Ca2AuIn (space group P4/mmm) by r2SCAN meta-GGA -> volume 25.9 Å3/atom
HfCo3B2 (space group P6/mmm) by DFT (PBEsol) -> volume 9.9 Å3/atom; vs measured: volume 10.27 Å³/atom (diffraction)
SrHf2N3 (space group P-3m1) by r2SCAN+rVV10 -> volume 13.2 Å3/atom
Ni3Be2Si4 (space group I4/mmm) by r2SCAN meta-GGA -> volume 12.2 Å3/atom
In3PTe2 (space group R3m) by r2SCAN meta-GGA -> volume 33.4 Å3/atom
Y2H2O (space group P-3m1) by r2SCAN meta-GGA -> volume 12.3 Å3/atom
CsGaO2 (space group Cmc21) by r2SCAN meta-GGA -> volume 21.4 Å3/atom
LiAgI2 (space group I-42d) by r2SCAN+rVV10 -> volume 33.1 Å3/atom
CuSi2P3 (space group Cc) by r2SCAN+rVV10 -> volume 17.7 Å3/atom
double perovskite Sr2CaWO6 (space group P21/c) by r2SCAN meta-GGA -> volume 13.9 Å3/atom; vs measured: volume 13.84 Å³/atom (293 K, diffraction)
ThPtGe (space group F-43m) by r2SCAN meta-GGA -> volume 24.2 Å3/atom
Cs2RuONI5 (space group Pnma) by r2SCAN+rVV10 -> volume 36.1 Å3/atom